formula  symmetry  system  measured  method  remark  result
Pb$_7$Se$_6$Te  C2/m  -  -  r²SCAN  doubtful  conduction-band effective mass 0.16 m0
SnSi$_7$  P$\bar{4}$m2  -  -  GGA-PBEsol  -  lowest zone-centre optic mode frequency (negative when imaginary) 74.57 1/cm
HfTiW$_2$Si$_2$  Amm2  -  -  r²SCAN  -  cell length a 3.391 Å; b 4.515 Å; c 12.31 Å; ρ 11.46 g/cc; mean nearest-neighbour (NN) spacing 2.549 Å
LuBiO$_2$  R$\bar{3}$m  uniaxial [0001] strain of +1.5%  -  rMS-RPBEl  -  mean density of states in a window of roughly ±0.2 eV centred on E$_F$ 0.126 states/eV per atom
CaNiO2  P4/mmm  -  -  WC  -  net spin moment 0.00 μB/atom
MgPb3Se2Te2  R3m  -3% biaxial strain in the (10-10) plane  -  HSE  -  calculated E$_{gap}$ 0.99 eV
SrRh2Se6  P-31m  -  -  HSE  -  lowest zone-centre optic mode frequency (negative when imaginary) -38.46 1/cm
Fe$_3$Ni$_7$  C2/m  -  -  PBEsol+DMFT  -  highest long-lived on-site d-electron moment in the paramagnetic (PM) phase 2.544 μ_B; maximum instantaneous local moment of a d shell 2.759 μ_B
C$_{16}$H$_8$Br$_2$As$_2$O$_2$  P2$_1$/c  -  -  r2SCAN+rVV10  doubtful: the cells may differ in a second way, such as a distortion that only some of them made, so their differences needn't come from the stated change  conduction-band effective mass 1.78 m0
CoPtRh$_3$Al$_3$  P4mm  -  -  MACE-MPA-0 (machine-learned potential)  -  formation energy per atom -0.69 eV atom⁻¹
MgBi$_2$Te$_4$  R$\bar{3}$m  -  -  r2SCAN+D3(BJ)  -  bulk modulus B$_0$ 33 GPa
Fe$_4$Pt$_6$CoNi  P4/mmm  -  -  GGA-PBEsol  -  cell length a 2.676 Å; c 44.25 Å; ρ 15.84 g/cc; mean nearest-neighbour (NN) spacing 2.636 Å; shortest center-to-vertex distance in the Ni coordination polyhedron 2.624 Å; maximum distance from Ni to its first-shell neighbors 2.676 Å
Al$_2$PAs  P$\bar{4}$m2  -  -  SevenNet-0 (machine-learned potential)  -  volume per atom 22.1 Å^3/atom
CsMnBr$_3$  P6$_3$/mmc  biaxial ε$_∥$ = +2%, (0001) plane  unstrained CsMnBr3 (P63/mmc): volume 32.76 Å³/atom (diffraction)  BEEF-vdW  not the ground state  volume per atom 37.4 Å^3/atom
AuRhGeS$_4$  Imma  biaxial ε$_∥$ = -1.5%, (100) plane  -  GGA-PBEsol  -  calculated direct gap E$_g$,dir 0.704 eV
MnFe$_6$Ge$_6$  P6/mmm  uniaxial [11$\bar{2}$0] strain of +2%  -  N12  -  calculated E$_{gap}$ 0.00 eV
VWO5  Cm  -  -  r²SCAN  -  ρ 5.791 g/cc; mean nearest-neighbour (NN) spacing 1.783 Å; cell length a 12.09 Å; b 3.798 Å; c 3.934 Å; lattice angle β of the conventional cell 90.56 degrees
TiSn$_2$O$_6$  P$\bar{3}$1c  -  -  rigid-ion Morse (force field)  -  volume per atom 11.4 Å^3/atom
TiCuB  P-3m1  -3% biaxial strain in the (0001) plane  -  PET-MAD-S 1.6 (machine-learned potential)  -  volume per atom 11.1 Å^3/atom
SrCa$_4$Mg  P4/mmm  -  -  r²SCAN  -  formation energy per atom -0.01 eV atom⁻¹
ZrSnTe$_4$  Cmc2$_1$  -  -  HSE06+D3  -  volume per atom 31.9 Å^3/atom
LaTiNO2  Pmma  -  -  HSE  -  calculated E$_{gap}$ 1.81 eV
Pd2 Sn3 U1  #191  -  -  GGA-PBEsol  not the ground state  ρ 10.34 g/cc; mean nearest-neighbour (NN) spacing 2.849 Å; cell length a 5.918 Å; c 4.274 Å; mean distance between the tin site and the 8 closest atoms 2.847 Å
powellite (CaMoO$_4$)  -  biaxial ε$_∥$ = +2%, (001) plane  unstrained CaMoO4 (tetragonal scheelite, I41/a): band gap 3.79 eV (powder, UV-vis diffuse reflectance)  DFT-LDA  -  calculated direct gap E$_g$,dir 3.353 eV
CaSnCl6  P312  -  -  HSE  -  calculated direct gap E$_g$,dir 3.955 eV
Pd$_3$AuZn  C2/c  -  -  GGA-PBEsol  -  calculated E$_{gap}$ 0.00 eV
RhCu3Al3  R3m  -  -  GGA-PBEsol  -  volume per atom 13.2 Å^3/atom
Ca$_5$Pb$_4$Al  P4/mmm  -  -  r2SCAN-L  -  formation energy per atom -0.49 eV atom⁻¹
PtMoS4  C2/m  -  -  GFN1-xTB (tight binding)  doubtful: it relaxed to a cell whose proportions differ from the given one's by over 8%; without LO-TO splitting  top zone-centre optical mode 312 1/cm
Ga$_7$AlTe$_2$Se$_6$  P3m1  P = 6 GPa  -  HSE06+D3  -  ΔV/V -13.88 %
PdCu$_4$  P4$_2$/m  biaxial ε$_∥$ = +1.2%, (001) plane  -  GGA-PBEsol  -  mean density of states in a window of roughly ±0.4 eV centred on E$_F$ 0.316 states/eV per atom; elastic strain energy 1.292 meV per atom; mean in-plane stress σ$_∥$ (positive = tensile) 1.595 GPa
TaSi$_5$C$_6$  P$\bar{4}$m2  -  -  GFN1-xTB (tight binding)  -  volume per atom 11.7 Å^3/atom